optB86b-vdW predicts that TaWSe<sub>2</sub>Te<sub>2</sub> (P-6m2) (+0.8% [1-100] uniaxial strain) has a density of states within about 0.2 eV of the Fermi level of 0.556 states/eV per atom, an energy relative to the unstrained cell of 0.654 meV/atom and a uniaxial stress, positive in tension of 1.064 GPa.
LDA gives Ni<sub>6</sub>FeMn (P4/mmm) a volume of 10 Å³/atom.
MACE-MPA-0 (machine-learned potential) predicts that a two-dimensional crystal of ZrSSe (same cell size and shape as SnSSe) (remark: without LO-TO splitting) has a highest zone-center phonon frequency of 289 cm-1.
PBE gives ordered Ga<sub>0.6</sub>Al<sub>0.4</sub>P<sub>0.2</sub>As<sub>0.8</sub> (R3m) (-2% [0001] uniaxial strain) a volume of 23 Å³/atom.
r2SCAN gives MoReO<sub>6</sub> (Cmmm) a formation energy of -1.9 eV/atom.
GW (G₀W₀@PBE) predicts that 3R-copper aluminum dioxide has a computed band gap of 3.0 eV.
PBE+D3(BJ) predicts that ordered W<sub>0.25</sub>Mo<sub>0.75</sub>Te<sub>2</sub> (Pm) (+2% [010] uniaxial strain) has a longest distance from Mo to its first shell of neighbours of 2.876 Å and a mean transverse strain of -0.519 %.
Experimentally, Zr (P63/mmc) has a volume of 23.28 Å³/atom (diffraction). PBE gives alpha-zirconium (P6<sub>3</sub>/mmc) (remark: doubtful) a volume of 23 Å³/atom.
PBEsol gives monoclinic NiP2 (C2/c) (-1.6% biaxial strain in the (100) plane) a lowest optical phonon at the zone centre (negative if imaginary) of 91.56 cm⁻¹.
optB88-vdW predicts that WMo3S8 (P-6m2) (-0.8% biaxial strain in the (0001) plane) has a computed smallest direct gap of 1.494 eV.
r2SCAN gives magnesium metasilicate (Cm) (at 2.5 GPa) a mean electron effective mass of 0.41 m_e.
PBE+D3(BJ) gives InTlS<sub>3</sub> (R3m) (same cell size and shape as TlInSe<sub>3</sub>) a mean distance to the nearest neighbour of 2.670 Å and a mean distance from the S site to its first shell of neighbours of 2.778 Å.
PW91 predicts that a two-dimensional crystal of ordered GaSe<sub>0.5</sub>S<sub>0.5</sub> (remark: doubtful) has an electron affinity of 4.0 eV.
As measured, CaTe (B1, Fm-3m) has a density of 4.33 g/cm³. PBEsol gives calcium monotelluride (P6<sub>3</sub>/mmc) a density of 3.618 g/cm³, a mean distance to the nearest neighbour of 3.083 Å, a lattice constant a of 5.340 Å, a lattice constant c of 6.233 Å and a mean distance from the Ca site to its 4 nearest neighbours of 3.091 Å.
LDA gives Al<sub>2</sub>ScBiO<sub>6</sub> (I-42m) a mean electron effective mass of 0.29 m_e.
PBEsol gives Pb3SnZr2O9 (Cmmm) a formation energy of -2.2 eV/atom.